ZnF2 [Pbcn] by r²SCAN+U => total magnetic moment per atom 0.0 Bohr magnetons per atom
MnSb2Se5 [P2_1/m] by HSE06+D3 (remark: the magnetic order is undecided) => total magnetic moment per atom 0.0 Bohr magnetons per atom
Sc6Ni12Cu6Ga14Ge [Pmm2] by r2SCAN => atomic volume 14 Å^3/atom
MnCoB [Pmma] by r2SCAN => largest atomic magnetic moment 2.95 μB, saturation magnetization 1.65 T, absolute DOS spin polarization at E_F 37 %, energy advantage of parallel spin alignment over the best alternative arrangement 65 meV per magnetic atom
Ti4Mn [R-3c] by r2SCAN => total magnetic moment per atom 0.2 Bohr magnetons per atom
Ba8MgCr2TiRu4O24 [P4/mmm] by r2SCAN => density 6.72 g/cm3, energy relative to competing phases 31 meV atom⁻¹, E_coh 5.56 eV atom⁻¹
Cr2NbO6 [P2/c] by r²SCAN+U (remark: the magnetic order is undecided) => total magnetic moment per atom 0.2 Bohr magnetons per atom
lithium metathiogermanate (Li2GeS3) [Cmc2_1] by r2SCAN => density 2.47 g/cm3, energy relative to competing phases -20 meV atom⁻¹, E_coh 3.68 eV atom⁻¹
Ce2Fe6Be11 [R-3m], compare: mixture by RPBE against the same mixture relaxed again => RPBE energy relative to the mixture of competing phases 141 meV atom⁻¹
Ag11Mg11Fe3AlO3F39 [P1] by r2SCAN => density 4.96 g/cm3, energy relative to competing phases 25 meV atom⁻¹, E_coh 4.36 eV atom⁻¹
CuSi2N3 [Cmc2_1] by r²SCAN+rVV10 => density 4.28 g/cm3, E_coh 5.62 eV atom⁻¹
holmium vanadate (HoVO4) [P4/nbm] by r2SCAN (remark: 4f levels left out) => computed bandgap energy 2.6 eV; vs expt.: HoVO4 (I41/amd): band gap = 3.79 eV (optical absorption)
Mn2CoNi2Si [C2/m] by r2SCAN => density 7.22 g/cm3, energy relative to competing phases 90 meV atom⁻¹, E_coh 4.54 eV atom⁻¹, Fermi-level density of states 0.52 per eV per atom
Fe3H9S2O15 [P1] by r²SCAN+U => atomic volume 9 Å^3/atom
dimolybdenum pentasulfide (Mo2S5) [P1] by r²SCAN+rVV10 => total magnetic moment per atom 0.0 Bohr magnetons per atom
TaNbGa2As6 [Cm], without spin polarization by r²SCAN+rVV10 => atomic volume 21 Å^3/atom
Li2Cr2B4O9(OH)3 [P1] by r²SCAN+U => density 3.52 g/cm3, energy relative to competing phases 76 meV atom⁻¹
CaCuO2 [P6_122] by r²SCAN+U => density 4.20 g/cm3, energy relative to competing phases 181 meV atom⁻¹
KNaVMoO6 [P4/nmm], (001) face by r2SCAN => vacuum work function 2.3 eV
BiSb2S5 [C2/m] by r²SCAN+rVV10 => atomic volume 26 Å^3/atom
Fe2ZrO5 [C2/c] by r2SCAN => total magnetic moment per atom 0.0 Bohr magnetons per atom
In2SiTe5 [C2221] by r²SCAN+rVV10 => formation energy per atom -0.3 eV atom⁻¹
Fe4Al2GeSi [P4/mmm] by r2SCAN => density 7.13 g/cm3, energy relative to competing phases 124 meV atom⁻¹, E_coh 4.40 eV atom⁻¹, Fermi-level density of states 0.66 per eV per atom
AlP3O6N2 [C2] by r²SCAN+rVV10 => bulk modulus B 31 GPa